Task: estimate the PBEsol result for trigonal kalsilite (KAlSiO4) (ε_biax = -1% in the (0001) plane).
Answer: hole mass (harmonic mean over directions) 1.871 m_e, energy relative to the unstrained cell 1.261 meV/atom and mean in-plane stress, positive in tension -1.216 GPa

Q: What does LDA give for Na3As-type Na3P?
A: The shear modulus (Hill average) is 17.76 GPa, the Young's modulus (Hill average) is 44.39 GPa, the elastic constant C11 is 58.95 GPa, the elastic constant C12 is 23.33 GPa and the elastic constant C13 is 7.61 GPa.

Q: What does r²SCAN give for hexagonal YMn3Nb3Ge6 (yttrium manganese niobium germanide) [P6mm] (ε_biax = +1.6% in the (0001) plane)?
A: The density of states within about 0.4 eV of the Fermi level is 0.553 states/eV per atom, the spin polarisation near the Fermi level is -8.84 % and the largest spin moment on one atom is 2.994 μB.

Q: What does r²SCAN give for tetragonal KSrCl3 (potassium strontium chloride) [P4/mbm]?
A: The mean electron mass is 0.46 m_e.

Task: estimate the PBE result for rhombohedral InGaO3 (indium gallium oxide) [R-3].
Answer: lattice constant a 5.293 Å, lattice constant c 14.27 Å, density 6.692 g/cm³, mean distance to the nearest neighbour 2.009 Å, shortest distance from O to its first shell of neighbours 1.980 Å and longest distance from O to its first shell of neighbours 2.300 Å

Task: estimate the GFN1-xTB (tight binding) result for trigonal InGaAlP3 (indium gallium aluminum phosphide) [P3m1].
Answer: shear modulus (Hill average) 33.05 GPa, Young's modulus (Hill average) 85.86 GPa, elastic constant C11 119.1 GPa, elastic constant C12 48.69 GPa, elastic constant C13 42.48 GPa and elastic constant C33 135.8 GPa

Q: What does MS2 give for monoclinic PdNi3Si4 (palladium nickel silicide) [Pm]?
A: The computed band gap is 0.00 eV.

When SrTiO3 (Pm-3m) is measured, the longitudinal speed of sound is 8.029 km/s (perovskite, cubic, 298 K, Hill average of single-crystal constants, ultrasonic pulse), the transverse speed of sound is 4.778 km/s (perovskite, cubic, 298 K, Hill average of single-crystal constants, ultrasonic pulse) and the Debye temperature is 689.6 K (perovskite, cubic, 298 K, from elastic constants, Hill average of single-crystal constants, ultrasonic pulse).
Q: What does PET-MAD-S 1.6 (machine-learned potential) give for cubic SrTiO3 [Pm-3m]?
A: The longitudinal speed of sound in a polycrystal is 8.028 km/s, the transverse speed of sound in a polycrystal is 4.742 km/s and the elastic Debye temperature is 684.8 K.

Task: estimate the r2SCAN+D3(BJ) result for orthorhombic ordered MgSe0.25Te0.75 [Pmm2].
Answer: computed smallest direct gap 2.701 eV

As measured, GaP (F-43m) has a highest zone-centre phonon of 367.3 cm⁻¹ (zinc blende, 300 K, Raman scattering).
Q: What does RPBE+D3 give for GaP (gallium phosphide) (remark: without LO-TO splitting)?
A: The top optical phonon is 348 cm-1.

Q: What does PBE give for monoclinic ordered Sn0.2Si0.8 [Cm] (remark: doubtful: the gap is so narrow that the bands may be inverted)?
A: The hole mass (harmonic mean over directions) is 0.182 m_e.

Task: estimate the AM05 result for Na3ScF6 [Fm-3m].
Answer: mean electron mass 0.60 m_e